## Nb2WMo (P2/m)
DFT-LDA results
min. W–1NN distance: 2.747 angstrom
longest W bond length in the first coordination shell: 2.753 angstrom

## corundum-type gallium oxide
GGA-PBEsol results
average electron effective mass: 0.22 mₑ
experiment: Ga2O3 (alpha (corundum, rhombohedral), R-3c): electron mass = 0.316 m_e (film, along c, infrared ellipsometry)

## ordered ScGaPSb0.5As0.5 (No. 25), same cell size and shape as In2Ga2P2SbAs
GGA-PBE results
calculated energy gap: 0.00 eV

## InN3ScY (No. 107), biaxial ε∥ = +2%, (100) plane
GGA-PBEsol results
lowest optical phonon frequency at Γ (imaginary shown as negative): 54.48 cm⁻¹